Calculated properties

Q: What does r²SCAN give for the (010) surface plane of monoclinic RhSiTe [P2_1/c] (outermost layer Si, subsurface Te, from the bulk band edges)?
A: The E_vac − E_VBM is 5.4 eV.

Q: What does r2SCAN+rVV10 give for the (10-17) surface plane of rhombohedral Ba4CaS5 [R-3m] (outermost layer half a plane of S, subsurface Ba, S, Ba, S and Ca, from the bulk band edges)?
A: The E_vac − E_VBM is 4.8 eV.

Task: estimate the r²SCAN result for the (111) surface plane of orthorhombic SrGa2B2O7 [Cmcm] (outermost layer half a plane of O, subsurface GaB, O, half a plane of O and O, from the bulk band edges).
Answer: E_vac − E_VBM 8.1 eV

Q: What does HSE give for the (110) surface plane of monoclinic sodium hydroxide (NaOH) [P2_1/m] (outermost layer H, subsurface NaO, from the bulk band edges)?
A: The E_vac − E_VBM is 4.8 eV.

Task: estimate the r2SCAN+rVV10 result for the (10-10) surface plane of trigonal Ge3Te2Se [P3m1] (outermost layer GeTe, subsurface GeTe, from the bulk band edges).
Answer: E_vac − E_VBM 4.7 eV

Q: What does HSE give for the (101) surface of BaTm2S4 [Pnma] (ending in S over Tm, from the bulk band edges) (remark: 4f levels left out)?
A: The E_vac − E_VBM is 6.4 eV.

Task: estimate the HSE result for the (10-11) surface plane of rhombohedral La2CoFeO6 [R-3] (outermost layer half a plane of Co, subsurface O, from the bulk band edges).
Answer: E_vac − E_VBM 5.1 eV

Q: What does r2SCAN+U give for the (010) surface of La3MoO7 [P212121] (ending in 2 O (out of 3 O) over half a plane of La2Mo2, O (out of 3 O), O, La4O6, O, 3 O and La2Mo2, from the bulk band edges)?
A: The E_vac − E_VBM is 4.3 eV.

Task: estimate the r2SCAN+U result for the (100) surface of Sr2V3O8 [C2/m] (ending in Sr over 4 O, from the bulk band edges) (remark: The ionisation energy lies outside the usual range, so it may be wrong).
Answer: E_vac − E_VBM 1.7 eV

Task: estimate the r²SCAN result for the (10-1) surface of wollastonite (CaSiO3) [P-1] (ending in O (out of Ca2O) over 2 Ca (out of Ca2O) and O, from the bulk band edges).
Answer: E_vac − E_VBM 6.0 eV

Task: estimate the r²SCAN result for the (110) surface plane of tetragonal copper selenophosphate (Cu3PSe4) [I-42m] (outermost layer CuPSe2, subsurface Se, from the bulk band edges).
Answer: E_vac − E_VBM 5.6 eV

Task: estimate the HSE result for the (100) surface of Ge5Si11 [Cm] (ending in GeSi3 over GeSi3, GeSi3, GeSi3 and GeSi3, from the bulk band edges).
Answer: E_vac − E_VBM 5.1 eV

Q: What does r²SCAN give for the (100) surface plane of orthorhombic La2HfVN5 [Cmc2_1] (outermost layer La2HfVN5, subsurface La2HfVN5, from the bulk band edges)?
A: The E_vac − E_VBM is 3.6 eV.

Task: estimate the r²SCAN result for the (100) surface plane of post-titanite CaGe2O5 (outermost layer 2 O, subsurface Ca, from the bulk band edges).
Answer: E_vac − E_VBM 7.3 eV

Task: estimate the HSE result for the (310) surface plane of tetragonal BaAl2Se4 [P4/nbm] (outermost layer 0.5 Se (out of 2 Se), subsurface half a plane of Ba, 0.5 Se (out of 2 Se), half a plane of Al, 1.5 Se (out of 2 Se), half a plane of Ba, 1.5 Se (out of 2 Se) and 2 Al, from the bulk band edges).
Answer: E_vac − E_VBM 5.6 eV

Task: estimate the r2SCAN+rVV10 result for the (01-120) surface of Cd5TeS4 [R3m] (ending in Cd5TeS4 over Cd5TeS4, from the bulk band edges).
Answer: E_vac − E_VBM 5.0 eV

Task: estimate the HSE result for the (110) surface plane of cubic lutetium oxide (Lu2O3) [Ia-3] (outermost layer O, subsurface LuO, from the bulk band edges).
Answer: E_vac − E_VBM 6.1 eV

Task: estimate the HSE result for the (10-11) surface plane of trigonal BaCa2P2 [P-3m1] (outermost layer Ca, subsurface P, from the bulk band edges).
Answer: E_vac − E_VBM 3.7 eV

Q: What does r2SCAN+U give for the (100) surface plane of quadruple perovskite YCu3Fe4O12 [Im-3] (outermost layer half a plane of Fe, subsurface 2 O, from the bulk band edges)?
A: The E_vac − E_VBM is 6.6 eV.

Task: estimate the HSE result for the (010) surface plane of monoclinic Ca2LaSbO6 [P2_1/c] (outermost layer O, subsurface O and O, from the bulk band edges).
Answer: E_vac − E_VBM 6.6 eV

Task: estimate the r2SCAN+U result for the (101) surface plane of beta-calcium chromite (outermost layer O, subsurface O and Cr, from the bulk band edges).
Answer: E_vac − E_VBM 5.9 eV

Q: What does HSE give for the (20-1) surface plane of monoclinic C12H8FeN10 [C2/m] (outermost layer H, subsurface H (out of NH), C, C (out of CH), H, half a plane of C, C, H (out of CH), N, N, N (out of NH), 2 C, 2 N and Fe, from the bulk band edges)?
A: The E_vac − E_VBM is 4.0 eV.

Q: What does r²SCAN give for the (110) surface plane of ceria (CeO2) (outermost layer half a plane of CeO2, subsurface CeO2, from the bulk band edges)?
A: The E_vac − E_VBM is 5.9 eV.
Measurements on CeO2 (Fm-3m) find an ionisation energy of 7.7 eV (film, (111) face, photoelectron spectroscopy).

Q: What does HSE give for the (010) surface of Na3(HSO4)(SO4) [P21/c] (ending in half a plane of Na over O, from the bulk band edges)?
A: The E_vac − E_VBM is 7.2 eV.